At the r2SCAN-L level, a 2D sheet of Bi2Sb4SeTe8 [Cm, no. 8] (layer count 2) (remark: doubtful) shows an electron affinity of 4.18 eV.

According to v2-sregTM, the (0 0 1) surface of tetragonal barium molybdate (t_film = 9.5 Å) has an electron affinity of 2.79 eV.

At the r2SCAN+D3(BJ) level, the (1 1 0) surface of Ge3Si [I-42d, no. 122] (H-terminated 7.9 Å slab) shows an electron affinity of 3.12 eV.

According to GGA-PBEsol, the (0 1 0) surface of indium(III) sulfide [Fddd, no. 70] (t_film = 10.7 Å) has an electron affinity of 5.03 eV.

At the HSE06 level, a 2D sheet of TeAsCl (remark: doubtful) shows an electron affinity of 3.31 eV.

At the sX-LDA level, the (10-10) surface of K2Mg2Si2O7 [P-31m] (13.2 Å film) shows an electron affinity of 0.83 eV.

At the HSEsol level, the (0 1 0) surface of Y4N2Te3 [C2/m, no. 12] (t_film = 8.1 Å) shows an electron affinity of 2.75 eV.

At the r²SCAN level, the (0 1 0) surface of BeGeN2 [Pna2_1, no. 33] (t_film = 5.9 Å) shows an electron affinity of 3.40 eV.

According to GGA-PBEsol, the (1 0 0) surface of Hg2SnSiAs4 [I-4, no. 82] (t_film = 6.0 Å) has an electron affinity of 4.02 eV.

At the vdW-DF3-opt2 level, the (1 0 0) surface of RbBaBr3 [Pmmn, no. 59] (t_film = 9.8 Å) shows an electron affinity of 2.60 eV.

At the optB86b-vdW level, the (0 1 0) surface of MgCdZnTe3 [Imm2, no. 44] (t_film = 11.2 Å) shows an electron affinity of 3.87 eV.

According to mBEEF, the (1 0 0) surface of ZrSnS4 [P2_1, no. 4] (t_film = 18.7 Å) has an electron affinity of 6.06 eV.

According to MS2, the (1 0 0) surface of InAl4P2As3 [Imm2, no. 44] (t_film = 8.0 Å) has an electron affinity of 4.16 eV.

At the GGA-PBEsol level, the (1 1 0) surface of tantalum nitride [I4_1md, no. 109] (t_film = 9.2 Å) shows an electron affinity of 2.84 eV.

According to HSEsol, the (100) surface of K2CuVS4 [Fddd] (4.0 Å film) has an electron affinity of 3.52 eV.

At the sX-LDA level, the (1 1 0) surface of MgCd2Te3 [Cmc2_1, no. 36] (t_film = 13.5 Å) shows an electron affinity of 3.92 eV.

According to mBEEF, a 2D sheet of cobalt(III) chloride has an electron affinity of 5.58 eV.

According to r2SCAN+rVV10, the (1 1 0) surface of half-Heusler NbCoGe (t_film = 18.0 Å) has an electron affinity of 4.25 eV.

At the HSE06 level, the (0 1 0) surface of Bi2AsS2 [C2/m, no. 12] (t_film = 8.1 Å) shows an electron affinity of 5.11 eV.

At the r²SCAN level, a sheet of C3NH5Br shows an electron affinity of 2.80 eV.

At the LDA level, the (100) surface of InAlAsSb [Pmn21] (10.8 Å film) shows an electron affinity of 4.16 eV.

According to LDA, the (11-20) surface of ZnO [R3m] (4.8 Å film) has an electron affinity of 4.05 eV. In the lab, ZnO (P63mc) shows an electron affinity of 4.38 eV ((11-20) face).

According to GGA-PBEsol, a (0001) film of Ba2NiF6 (about 9 Å thick (on the ordered crystal's own axes), with Sr for the outermost Ba) has an electron affinity of 2.78 eV.

According to r²SCAN, the (010) surface of Cs2AgCl7 [I4/mmm] (11.3 Å film) has an electron affinity of 6.20 eV.

At the HSE12 level, a 2D sheet of HBiSe2O6 [Cmc2_1, no. 36] (layer count 3) (remark: doubtful) shows an electron affinity of 2.32 eV.

At the r2SCAN+rVV10 level, the (100) surface of Cd5S4Te [I-4m2] (4.2 Å film) shows an electron affinity of 3.71 eV.

According to r2SCAN+D4, a sheet of BSe [P-3m1] (2 layers) has an electron affinity of 2.76 eV.

According to EV93, the (1 0 0) surface of CuAsSe2 [Pna2_1, no. 33] (t_film = 3.8 Å) has an electron affinity of 3.97 eV.

According to HSE06, the (1 0 0) surface of HgZn4Te5 [I-4m2, no. 119] (t_film = 6.5 Å) has an electron affinity of 3.43 eV.

According to r²SCAN, the (0001) surface of Pt2AuTe3 [P-3m1, no. 164] (t_film = 5.1 Å) has an electron affinity of 5.10 eV.

According to LDA, the (100) surface of SnSi4C2Ge3 [Imm2] (7.0 Å film) has an electron affinity of 4.72 eV.

According to r2SCAN+rVV10, a sheet of PbAt2 [R-3m] (3 layers) has an electron affinity of 3.84 eV.